compound  symmetry  system  functional  remark  result  observed
monoclinic Hg2 Rb2 Se1 Te1  C2/m  -  optPBE-vdW  -  volume per atom 44 Å^3/atom  -
L12 Ni<sub>3</sub>Mn  -  -  PET-OMat-S (machine-learned potential)  -  volume per atom 11 Å^3/atom  volume 11.60 Å³/atom (diffraction)
CuAg  P-6m2  on the lattice of PdAg  EAM (force field)  without LO-TO splitting  highest phonon wavenumber at q = 0 (without LO–TO splitting) 166 1/cm  -
KAuF6  R-3  -  HSE06 hybrid DFT  -  calculated minimum direct band gap 4.462 eV  -
chalcopyrite AgTlSe2  I-42d  -  r2SCAN meta-GGA  without LO-TO splitting  highest phonon wavenumber at q = 0 (without LO–TO splitting) 175 1/cm  -
monoclinic Ag1 Ga1 Mg1 Te3  Cm  -  HSE03  -  elastic Debye temperature θ<sub>D</sub> 181.7 K  -
Hf2Mo  C2/m  -  r2SCAN meta-GGA  -  calculated bandgap 0.0 eV  -
orthorhombic In2 S2 Se2 Sr1  Cccm  -  r2SCAN meta-GGA  without LO-TO splitting  highest phonon wavenumber at q = 0 (without LO–TO splitting) 344 1/cm  -